Computed values

## Cd2ZnSeTe2 (Imm2), (010) surface, 8.7 Å film
PBEsol results
EA: 3.98 eV

## NaCl-type SnSe, (0 0 1)-oriented surface, 8.9 Å thick film
PBEsol results
computed smallest direct gap: 0.185 eV
measured: bulk SnSe (Pnma): smallest direct gap 1.3 eV (bulk)

## β-cristobalite SiO₂ (I4̄2d, no. 122)
non-SCC DFTB (tight binding) results
volume: 14.1 Å³/atom
measured: SiO2 (P3121): volume 12.58 Å³/atom (diffraction)

## Cd₂Zn₈S₈TeSe (Pm, no. 6)
LDA results
hole conductivity effective mass (directional harmonic mean): 0.292 m0

## Pd₃Ni (C2/c, no. 15), (0 0 1)-oriented surface, 6.6 Å thick film
vdW-DF-cx results
computed E_gap: 0.00 eV

## Hf3S4Se2, Br substituting for S (site 3 of 4) in a sheet, 1 in 12
r2SCAN results
remark: doubtful
electron work function: 4.88 eV

## W2GeSi3 (Amm2)
PBE results
remark: doubtful
DOS near E_F (about ±0.2 eV): 0.118 states/eV per atom

## Se2SiO6 (P21/c)
rSCAN results
remark: doubtful: it includes the strain energy of another functional's geometry
enthalpy of formation: -1.50 eV per atom

## pyrite FeS₂ (Pa3̄, no. 205), (0 0 1)-oriented surface, 8.0 Å thick film
PW91 results
remark: doubtful
EA: 4.43 eV

## TaWSe2Te2 (P3m1), N substituting for Se (next to 3 W), under +2% of biaxial strain in the (0001) plane, 25% N
optB88-vdW results
DOS near E_F (about ±0.4 eV): 0.447 states/eV per atom

## HgZnSSe (P3m1, no. 156)
PBEsol results
unit cell dimension a: 4.019 Å
c-axis lattice parameter: 6.791 Å
mass density: 6.590 g/cm3
average distance from each atom to its closest neighbor: 2.439 Å
minimum nearest-neighbour distance: 2.408 Å

## GeSiO₄ (C222₁, no. 20), (1 1 0)-oriented surface, 10.1 Å thick film
PBE+D3 results
remark: doubtful: it includes the strain energy of another functional's geometry
surface energy: 1.01 J m-2

## HfSnS₄ (Pc, no. 7)
PBE results
computed E_gap: 0.21 eV

## hcp Sr (P63/mmc), (10-10) surface, 14.5 Å film
optB86b-vdW results
DOS near E_F (about ±0.2 eV): 1.390 states/eV per atom

## Mn₆ZnGaN₂ (Fm3̄m, no. 225)
LDA results
volume: 10.0 Å³/atom

## HfZr₃ (P6̄m2, no. 187), (112̄0)-oriented surface, 4.8 Å thick film
r2SCAN results
electron work function: 3.25 eV

## beta-PtI₂, (0 1 0)-oriented surface, 12.8 Å thick film
HSE06 results
computed smallest direct gap: 1.176 eV

## Ta₂Nb₂As₃P (P1, no. 1)
WC results
DOS near E_F (about ±0.4 eV): 0.234 states/eV per atom

## NaAlAsI (Fmmm, no. 69), (1 1 0)-oriented surface, 14.7 Å thick film
HSE06@PBE results
ionization energy: 4.62 eV

## TiS₂ (P3̄m1, no. 164)
PBE+D3(BJ) results
computed E_gap: 0.00 eV
measured: band gap 0.3 eV (CdI2 type, single crystal)

## InGa₂Al₃P₆ (Cm, no. 8)
PBE results
enthalpy of formation: -0.49 eV per atom

## MgZnCl4 (C2/m), under +1.6% of biaxial strain in the (100) plane ({0001} on the underlying hexagonal axes)
r2SCAN+rVV10 results
computed maximum bandgap in the neighbourhood of the Fermi energy: 4.935 eV
computed HOMO-LUMO energy gap ΔE_HL: 4.935 eV

## Sr₂SnBiP₂ (P4mm, no. 99)
r2SCAN results
K_0: 45 GPa

## CdI2-type FeBr₂, nanosheet, 3-layer
LDA results
DOS near E_F (about ±0.2 eV): 1.021 states/eV per atom
spin polarization around the Fermi energy: -100 %
largest atomic spin magnetic moment: 3.442 μ_B

## α-V2O5 (Pmmn), (010) surface, 11.5 Å film
PBEsol results
surface energy: 0.68 J m-2

## CeRu2Si2 (I4/mmm), (100) surface, 6.2 Å film
PBEsol results
surface energy: 2.30 J m-2

## rocksalt CaSe (Fm3̄m, no. 225), (1 1 0)-oriented surface, 12.5 Å thick film
rVV10 results
computed E_gap: 1.83 eV
measured: bulk CaSe (Fm-3m): band gap 3.85 eV

## elpasolite Rb₂KCrF₆, (1 1 0)-oriented surface, 12.7 Å thick film
PW91 results
remark: doubtful: it includes the strain energy of another functional's geometry
surface energy: 0.40 J m-2

## NaSrAs (P6̄2m, no. 189), Se_As center (next to 6 Na and 3 Sr), substituted fraction x = 1/9
rev-vdW-DF2 results
remark: doubtful
total spin moment per cell: 0.404 μ_B
largest atomic spin magnetic moment: 0.012 μ_B

## SrPd₂As₂ (I4/mmm, no. 139), neutral V_Sr center, vs. pure elements, 25 atoms/cell
SevenNet-l3i5 (machine-learned potential) results
remark: doubtful: the cell's symmetry or starting geometry may have kept it from a lower structure
defect formation enthalpy ΔH_f: 3.03 eV

## Ba₂CaHfZr₂O₉ (Amm2, no. 38)
PBE results
volume: 14.8 Å³/atom

## HfTiO₄ (P2/c, no. 13)
PBE results
mean electronic dielectric constant ε_∞: 5.220
orientationally averaged refractive index in the long-wavelength limit: 2.285
measured: HfTiO4 (orthorhombic, Pbcn): refractive index 2.08 (film, at 550 nm, as deposited, XPS Hf:Ti 0.48:0.52)